DFT results

- Zr12In3Ga in P4/mmm, neutral In vacancy (site 1 of 2), 32-atom cell: PBEsol density of electronic states g(E) within roughly 0.4 eV on either side of the Fermi level 0.979 states/eV per atom
- tetragonal AlZr₄As(101) surface in P4/mcc, 4.2 Å thick: HISS (remark: doubtful: it includes the strain energy of another functional's geometry) E_surf 1.87 J/m^2
- cubic HgEu in Pm-3m, neutral vacancy on the Hg sublattice (V_Hg), 32-atom simulation cell: PBEsol (remark: doubtful) density of electronic states g(E) within roughly 0.4 eV on either side of the Fermi level 3.143 states/eV per atom
- hexagonal NiMg(10-10) surface in P6₃/mmc, 12.9 Å thick: MACE-MPA-0 (machine-learned potential) E_surf 1.44 J/m^2
- NiRb₂Sb₂, (100) surface slab, ~7 Å thick, indexed on the ordered crystal's axes, outermost Sb replaced by P: HSE12 E_vac − E_CBM 0.83 eV
- In5P2As3 in I-4m2, (100) surface, 6.4 Å film: PBEsol VBM depth below vacuum 4.98 eV
- tetragonal Ni₄SrSbAs₂ in P4/mmm, neutral O at an interstitial site (Oᵢ), 32-atom simulation cell: HSEsol density of electronic states g(E) within roughly 0.4 eV on either side of the Fermi level 0.469 states/eV per atom
- tetragonal Li₂KF₃ in I4/mmm, neutral vacancy on the Li sublattice (V_Li), pure-element reservoirs, 54-atom supercell: SevenNet-l3i5 (machine-learned potential) formation energy E_f 4.24 eV
- LaIrRhSb2 in P4/nmm, (100) surface, 6.8 Å film: r2SCAN E_surf 1.04 J/m^2
- Ru4Rh5 in I4/mmm, (110) surface, 11.3 Å film: optB88-vdW (remark: doubtful: it includes the strain energy of another functional's geometry) E_surf 3.23 J/m^2
- tetragonal Ni₃Ti₅ in P4/mmm, Mn incorporated on the Ti sublattice (Mn_Ti) (14-fold site), 1 of 20 replaced: MACE-MPA-0 (machine-learned potential) substitutional energy 0.59 eV
- monoclinic Ni₃TlO₆(010) surface in C2/m, 8.4 Å thick: PBEsol+DMFT max. long-lived d moment (PM state) 0.997 μ_B, maximum equal-time d-shell moment 1.389 μ_B
- rhombohedral Al₃IrHf₂ in R-3m, neutral vacancy on the Ir sublattice (V_Ir), pure-element reservoirs, 24-atom supercell: HSE06 (remark: doubtful: it includes the strain energy of another functional's geometry) formation energy E_f 3.92 eV
- rhombohedral silver orthophosphate in R3c: HLE16 calculated largest energy gap near the Fermi level 2.450 eV, calculated ε(lowest unoccupied) − ε(highest occupied) 2.450 eV
- PtCu3Zn4 in Pmma, neutral C interstitial, 32-atom cell, from the pure elements: HSE06 (remark: doubtful: it includes the strain energy of another functional's geometry) formation energy E_f 3.50 eV
- orthorhombic AlScBa₃O₆ in Cmcm: PBEsol V/N 15.5 Å^3/atom
- tetragonal SnCs₂Cl₃Br(100) surface in I4mm, 11.0 Å thick: PBEsol E_surf 0.10 J/m^2
- monoclinic ZrY₅N₆(010) surface in C2/m, 10.2 Å thick: r2SCAN E_vac − E_F 2.75 eV
- AlB2-type ScB2 in P6/mmm, Cl substituting for B, 1 in 16: WC density of electronic states g(E) within roughly 0.4 eV on either side of the Fermi level 0.252 states/eV per atom
- tetragonal Cs₂TeCl₄Br₂(100) surface in I4/mmm, 3.8 Å thick: PBEsol+D3(BJ) (remark: doubtful: it includes the strain energy of another functional's geometry) E_surf 0.21 J/m^2
- orthorhombic NiHfP in Pnma: r2SCAN cell length a 6.280 Å, lattice parameter b 3.686 Å, cell parameter along the c axis 7.099 Å [lab value: a = 6.24, b = 3.716, c = 7.135 Å (on the paper's own axes)]
- orthorhombic CoV₁₅ in Cmmm, neutral vacancy on the vanadium sublattice (v_V) (site 2 of 7), 32-atom simulation cell: HSE06 density of electronic states g(E) within roughly 0.4 eV on either side of the Fermi level 1.076 states/eV per atom
- monoclinic YSrO(001) surface in C2/m, 7.8 Å thick: r2SCAN+D3(BJ)-ATM E_vac − E_F 2.51 eV
- tetragonal CuW₄Ta₅(110) surface in P4/mmm, 4.5 Å thick: r2SCAN+SOC E_surf 2.90 J/m^2
- monoclinic Mo₃WS₇Te in Pm, Nb incorporated on the Mo sublattice (Nb_Mo) (site 2 of 3), 1 of 12 replaced: HSE06+D3(BJ) calculated largest energy gap near the Fermi level 0.581 eV, calculated ε(lowest unoccupied) − ε(highest occupied) 0.000 eV
- tetragonal Zn₄CuSc₅ in P4/mmm: optPBE-vdW density of electronic states g(E) within roughly 0.2 eV on either side of the Fermi level 0.939 states/eV per atom
- trigonal NiCo₂TiSi₅ in P3m1: MS-PBEl density of electronic states g(E) within roughly 0.4 eV on either side of the Fermi level 0.397 states/eV per atom
- rhombohedral AgZn₁₇Se₁₈ in R3m: r2SCAN+D3(BJ)-ATM (remark: doubtful) max. atomic spin moment m_s 0.038 μ_B
- La4As2SbBi in P2/m, Lu substituting for La (next to 3 As, 2 Bi and 1 Sb), 1 in 16: PBEsol substitutional energy 0.59 eV
- Au3Cu, (0001) film, about 12 Å thick ({0001} on the underlying hexagonal axes), with Zn for the outermost Au: vdW-DF3-opt2 E_vac − E_F 4.81 eV
- Ba2RuIrGa6 in Fm-3m: MS0 density of electronic states g(E) within roughly 0.4 eV on either side of the Fermi level 0.359 states/eV per atom
- trigonal Pd₂PtY₃Mg₃ in P31m, Sn incorporated on the Mg sublattice (Sn_Mg), 1 of 9 replaced: r2SCAN cell length a 7.406 Å, cell parameter along the c axis 4.086 Å, mean dopant–neighbour distance over the 12 closest atoms 3.113 Å, volumetric strain based on volume per atom 0.099 %